DFT results

crystal, symmetry, system, theory, volume [Å³ per atom], measured
LiY₂Zn₂, P4/mbm, -, r2SCAN, 23, -
SrPt₂Ge₂, P4/nmm, -, r2SCAN, 20, -
Mg₂PdH₂, I4/mmm, -, r2SCAN, 11, -
CsCo₂TaSe₆, Cm, no spin, r2SCAN, 28, -
Li₂WO₄, P1̄, -, r2SCAN, 11, Li2WO4 (C2/c): volume 10.36 Å³/atom (diffraction)
Mn4Se3S, R-3m, -, r2SCAN+rVV10, 19, -
KSr₂Ni₃N₃, Pmmm, -, r2SCAN, 18, -
ThPa₄Co₅Sn₅, I4̄, -, r2SCAN, 22, -
Zn₂Ge₃P₄, I4₁/amd, -, r2SCAN, 20, -
CaMn5As4, P-3m1, -, r2SCAN, 20, -
Li2PbGeS4, P4122, -, r2SCAN, 19, -
CsTlTeS2, Cmc21, -, r2SCAN+rVV10, 32, -